Calculations on HgZnSnSe2S2 (C2) with DFT-PBEsol yield a formation energy per atom of -0.4 eV/atom. Calculations on Ba3Mo2O7 (I4/mmm) with DFT-PBEsol yield a formation energy per atom of -2.5 eV/atom. Calculations on TaSTe (P-6m2) with DFT-r2SCAN (remark: doubtful: it includes the strain energy of another functional's geometry) yield a formation energy per atom of -0.7 eV/atom. With MACE-MPA-0 (machine-learned potential), we obtain for Al2SnO5 (Cmcm) a formation energy per atom of -2.6 eV/atom. With DFT-r2SCAN, we obtain for Hf2SnGeO8 (Cm) a formation energy per atom of -2.8 eV/atom. Calculations on GeC (P63/mmc) with r2SCAN+D3(BJ) (remark: doubtful: it includes the strain energy of another functional's geometry) yield a formation energy per atom of 0.8 eV/atom. With RPBE, we obtain for huntite-type YGa3B4O12 (remark: doubtful: it includes the strain energy of another functional's geometry) a formation energy per atom of -2.2 eV/atom. With DFT-PBE, we obtain for Ge3Sb2Se3Te3 (C2/m) a formation energy per atom of -0.1 eV/atom. Calculations on Mg2CdZn3O6 (P3m1) with DFT-PBE yield a formation energy per atom of -1.7 eV/atom. Calculations on NbRu2Al (Fm-3m) with rSCAN yield a formation energy per atom of -0.7 eV/atom. With PBE+D3(BJ), we obtain for wurtzite AlN (P63mc) (remark: doubtful: it includes the strain energy of another functional's geometry) a formation energy per atom of -1.5 eV/atom. Experiment gives it a formation enthalpy of -302 kJ/mol. With r2SCAN+D3(BJ), we obtain for ZrPtS2Se2 (P-3m1) (remark: doubtful: it includes the strain energy of another functional's geometry) a formation energy per atom of -1.1 eV/atom. With DFT-PBEsol, we obtain for LaIn3 (Pm-3m) a formation energy per atom of -0.5 eV/atom. Experiment gives it a formation enthalpy of -49.94 kcal/mol (AuCu3 type, 298 K, DTA). Calculations on ordered Sn0.2Si0.8C (I-4m2) with MACE-MPA-0 (machine-learned potential) yield a formation energy per atom of 0.0 eV/atom. With revPBE, we obtain for TaWMoP3 (P3m1) (remark: doubtful: it includes the strain energy of another functional's geometry) a formation energy per atom of -0.6 eV/atom. With DFT-PBE, we obtain for HfSiO4 (F-43m) (remark: doubtful: it includes the strain energy of another functional's geometry) a formation energy per atom of -3.1 eV/atom. Measurements on HfSiO4 (hafnon (zircon structure), I41/amd) find a formation enthalpy of -2050.6 kJ/mol (298 K, drop solution calorimetry).